Calculated properties

When intermetallic NbMoCo4 in F-43m, #216 (-2.4% biaxial strain in the (001) plane) is calculated with PBE, the density of electronic states g(E) within roughly 0.2 eV on either side of the Fermi level is 1.713 states/eV per atom. We ran PBE on WMoGe2Si2 in Cm (-3% biaxial strain in the (010) plane, other dimensions held) and found that its average nearest-neighbour interatomic distance is 2.581 Å, its min. Mo–1NN distance is 2.560 Å and its maximum first-shell Mo–neighbour separation r_max is 2.684 Å. We ran Tersoff (force field) on SC16 GaAs in Pa-3 (at 2 GPa) (remark: doubtful: the result may have an error that comes from the set-up or the analysis; without LO-TO splitting) and found that its ω_max(Γ) is 400 cm-1. In the lab, GaAs (F-43m) at ambient pressure shows a highest zone-centre phonon of 269.1 cm⁻¹ (polycrystal, 295 K, micro-Raman). When MoReS3Se in P3m1, #156 (+3% biaxial strain in the (0001) plane) is calculated with PBE+D3(BJ), the density of electronic states g(E) within roughly 0.2 eV on either side of the Fermi level is 0.588 states/eV per atom, the E(ε) − E(0) is 16.58 meV atom⁻¹ and the half-trace of the in-plane stress tensor (compression negative) is 4.586 GPa. We ran PBEsol on intermetallic Mn3Co3Sn2 in P-4m2, #115 (-0.8% biaxial strain in the (001) plane) and found that its density of electronic states g(E) within roughly 0.2 eV on either side of the Fermi level is 1.099 states/eV per atom, its spin polarization P close to the Fermi level is -52.22 %, its maximum local spin moment is 2.977 Bohr magnetons, its E(ε) − E(0) is 1.143 meV atom⁻¹ and its half-trace of the in-plane stress tensor (compression negative) is -1.585 GPa. When the cadmium zinc tin oxide CdZnSnO4 in Pmc21, #26 is calculated with r2SCAN+rVV10 (remark: doubtful: it includes the strain energy of another functional's geometry), the formation energy is -1.66 eV per atom. We ran vdW-DF-C09 on lithium bismuthide in P63/mmc, #194 (+2.4% uniaxial strain along [11-20], other dimensions held) and found that its E(ε) − E(0) is 2.466 meV atom⁻¹ and its uniaxial stress (tension positive) is 1.424 GPa. We ran PBEsol+D3(BJ)+U on HgZnS2 in P63mc (+0.8% uniaxial strain along [11-20]) and found that its calculated E_gap is 0.37 eV. When nickel monosilicide in P63/mmc, #194 (started as NiAs type) is calculated with PW91 (remark: doubtful: it includes the strain energy of another functional's geometry), the relative energy vs. the P213 polymorph is -31.94 meV atom⁻¹. We ran PBEsol on the cesium gold sulfide Cs3AuS in P63/mmc, #194 and found that its electron effective mass m* is 0.57 m0. When the potassium lanthanum hafnium oxide KLaHf2O6 in P4/mmm, #123 is calculated with PBEsol, the formation energy is -3.40 eV per atom. When the magnesium tin oxide Mg3Sn2O5 in I4/mmm, #139 is calculated with PBEsol, the lowest zone-centre optic mode frequency (negative when imaginary) is -25.39 cm-1.